Simulation summary

ZnMgO$_{2}$ (Pmn2$_{1}$, no. 31), -3% [010] uniaxial strain by GGA-PBE (remark: without LO-TO splitting) => highest optical phonon frequency at Γ 536 cm^-1
In5P2As3 (Imm2), -1% biaxial strain in the (010) plane by PET-MAD-S 1.6 (machine-learned potential) (remark: without LO-TO splitting) => highest optical phonon frequency at Γ 320 cm^-1
InSc$_{6}$N$_{7}$ (R-3m, no. 166) by SevenNet-0 (machine-learned potential) (remark: without LO-TO splitting) => highest optical phonon frequency at Γ 638 cm^-1
Sb$_{4}$AlGaN$_{3}$P$_{3}$ (P3m1, no. 156) by PET-OMat-S (machine-learned potential) (remark: without LO-TO splitting) => highest optical phonon frequency at Γ 721 cm^-1
CuK$_{2}$As (Cmcm, no. 63), under 3 GPa pressure by GGA-PBE (remark: without LO-TO splitting) => highest optical phonon frequency at Γ 286 cm^-1
AlIn$_{6}$BN$_{8}$ (P-42m, no. 111) by GFN1-xTB (tight binding) (remark: without LO-TO splitting) => highest optical phonon frequency at Γ 692 cm^-1
cubic hafnia, under 4 GPa pressure by GGA-PBEsol (remark: without LO-TO splitting) => highest optical phonon frequency at Γ 599 cm^-1; vs expt.: HfO2 (monoclinic, P21/c) at ambient pressure: highest zone-centre phonon = 774 cm⁻¹ (highest Raman-active mode, Raman spectroscopy)
Pb$_{2}$Cs$_{2}$Cl$_{3}$Br$_{3}$ (Pmmm, no. 47) by PET-MAD-S 1.6 (machine-learned potential) (remark: without LO-TO splitting) => highest optical phonon frequency at Γ 218 cm^-1
ZnZr2 (I4/mmm), on the lattice of AuZr2 by LDA (remark: without LO-TO splitting) => highest optical phonon frequency at Γ 183 cm^-1
GeSi3 (Pmn21), -0.75% biaxial strain in the (001) plane by LDA (remark: without LO-TO splitting) => highest optical phonon frequency at Γ 510 cm^-1; vs expt.: Si0.75Ge0.25 (diamond-type random alloy, Fd-3m): highest zone-centre phonon = 502 cm⁻¹ (film, 300 K, Raman scattering)
SiI3 (C2/m), on the lattice of SiBr3 by r2SCAN+D3(BJ) (remark: without LO-TO splitting) => highest optical phonon frequency at Γ 528 cm^-1
Pb3Sn3WO12 (R3) by CHGNet 0.3.0 (machine-learned potential) (remark: without LO-TO splitting) => highest optical phonon frequency at Γ 714 cm^-1
Zr$_{2}$SrBaO$_{6}$ (Imm2, no. 44) by MACE-MPA-0+D3(BJ) (machine-learned potential) (remark: without LO-TO splitting) => highest optical phonon frequency at Γ 759 cm^-1
V$_{2}$TaNbO$_{8}$ (Pmmm, no. 47) by MACE-MPA-0 (machine-learned potential) (remark: without LO-TO splitting) => highest optical phonon frequency at Γ 729 cm^-1
Pb$_{3}$Y (Pm-3m, no. 221), under 10 GPa pressure by PET-OMAD-S (machine-learned potential) (remark: without LO-TO splitting) => highest optical phonon frequency at Γ 154 cm^-1
yttrium tantalate (P-4m2, no. 115) by MACE-MPA-0 (machine-learned potential) (remark: without LO-TO splitting) => highest optical phonon frequency at Γ 655 cm^-1; vs expt.: YTaO4 (C2/c): highest zone-centre phonon = 825 cm⁻¹ (powder, Raman at room temperature)
LiPO$_{2}$ (P3m1, no. 156) by PBE+D3(BJ) (remark: without LO-TO splitting) => highest optical phonon frequency at Γ 962 cm^-1
AlGa$_{3}$In$_{2}$P$_{6}$ (Cm, no. 8) by GFN1-xTB (tight binding) (remark: without LO-TO splitting) => highest optical phonon frequency at Γ 342 cm^-1
rock-salt lithium hydride, uniaxial [110] strain of +3%, laterally clamped by r²SCAN (remark: without LO-TO splitting) => highest optical phonon frequency at Γ 626 cm^-1; vs expt.: unstrained LiH (Fm-3m): highest zone-centre phonon = 590.4 cm⁻¹ (zone-centre TO phonon)
Pt$_{2}$MoW (Pm, no. 6) by PET-MAD-S 1.6 (machine-learned potential) (remark: without LO-TO splitting) => highest optical phonon frequency at Γ 228 cm^-1
zinc-blende HgSe (F-43m) by r²SCAN (remark: without LO-TO splitting) => highest optical phonon frequency at Γ 115 cm^-1; vs expt.: highest zone-centre phonon = 133 cm⁻¹ (90 K, Raman scattering)
HfGe$_{3}$O$_{8}$ (Immm, no. 71) by MACE-MPA-0 (machine-learned potential) (remark: without LO-TO splitting) => highest optical phonon frequency at Γ 822 cm^-1
HgMgS$_{2}$ (R3m, no. 160) by LDA (remark: without LO-TO splitting) => highest optical phonon frequency at Γ 342 cm^-1
CuPt-ordered AlGaAs$_{2}$, under 1.5 GPa pressure by r²SCAN (remark: without LO-TO splitting) => highest optical phonon frequency at Γ 372 cm^-1
Ge3Hf3N8 (P-6) by PET-OMat-S (machine-learned potential) (remark: without LO-TO splitting) => highest optical phonon frequency at Γ 834 cm^-1
Hg$_{4}$S$_{2}$SeTe (P3m1, no. 156) by GGA-PBE (remark: without LO-TO splitting) => highest optical phonon frequency at Γ 246 cm^-1
BiPbGeTaO$_{6}$ (F-43m, no. 216) by PET-OMat-S (machine-learned potential) (remark: without LO-TO splitting) => highest optical phonon frequency at Γ 799 cm^-1
NiCu (Pm-3m) by GGA-PBE (remark: without LO-TO splitting) => highest optical phonon frequency at Γ 257 cm^-1
ZrSiC$_{2}$ (P6$_{3}$mc, no. 186) by LDA (remark: without LO-TO splitting) => highest optical phonon frequency at Γ 820 cm^-1
GaBAs$_{2}$ (R3m, no. 160) by GGA-PBE (remark: without LO-TO splitting) => highest optical phonon frequency at Γ 624 cm^-1
SnPbSbCl (R3m, no. 160), +2% equibiaxial strain in (0001), other strain components zero by GGA-PBEsol (remark: without LO-TO splitting) => highest optical phonon frequency at Γ 125 cm^-1
GaInSe$_{2}$ (R3m, no. 160), -2.4% equibiaxial strain in (0001), other strain components zero by LDA (remark: without LO-TO splitting) => highest optical phonon frequency at Γ 282 cm^-1